First-principles data

xenotime YPO4 (space group I41/amd) by SCAN → theoretical energy band gap 6.58 eV; vs experiment: optical gap 8.55 eV (powder, 7 K, exciton peak in VUV luminescence excitation spectrum)
ScPbPBr2 (space group P-6m2), keeping the ScPbPI2 lattice by HSEsol → theoretical energy band gap 1.69 eV
ordered W0.5Mo0.5Se2 (space group Pmmn), [001] axis strained by -4.5%, remaining dimensions unchanged by PBE+D3(BJ) (remark: without LO-TO splitting) → maximum zone-center phonon frequency (no LO-TO splitting) 346 1/cm
yttrium niobate (space group Cmmm) by DFT-r2SCAN → theoretical energy band gap 2.68 eV; vs experiment: YNbO4 (monoclinic fergusonite, C2/c): band gap 4.56 eV (powder, 300 K, diffuse reflectance)
Na2HfVO4 (space group P4/mmm) by DFT-PBEsol → formation energy from the elements -2.17 eV/atom
ordered W0.5Mo0.5N (space group Pmm2) by WC → near-Fermi-level density of states (DOS, window half-width ≈ 0.2 eV) 0.523 states/eV per atom, mean magnitude of the group velocity on the Fermi surface 5.381 10⁵ m/s
AgAl7 (space group Pmmm) by MACE-MPA-0 (machine-learned potential) → lowest optical-branch frequency at the BZ center (negative for an imaginary mode) 62.88 1/cm
zinc-blende InP (space group F-43m) by DFT-PBE → D_calc 4.576 g cm⁻³, average nearest-neighbour interatomic distance 2.580 Å, cell parameter a 5.959 Å, shortest distance between indium and a neighbouring atom 2.580 Å; vs experiment: density 4810 kg/m³ (zincblende, 298 K), a = 5.87 Å (cubic, single crystal)
Cu2InGaO4 (space group P-3m1) by MACE-MPA-0 (machine-learned potential) → elastic constant C44 27.29 GPa, ν_VRH 0.347, polycrystalline longitudinal elastic wave velocity v_l 5.579 km s⁻¹, transverse elastic wave velocity in the polycrystal 2.697 km s⁻¹, Debye temperature from elastic wave velocities 384.4 K
MnPt3 (space group Pm-3m), on the lattice of MnNi3 by vdW-DF-cx → theoretical energy band gap 0.00 eV
Ga5InN6 (space group R3) by DFT-r2SCAN → V/N 12.0 Å³/atom
InGa4YN6 (space group P3m1) by DFT-PBEsol → harmonic mean of the directional hole effective masses 0.599 m₀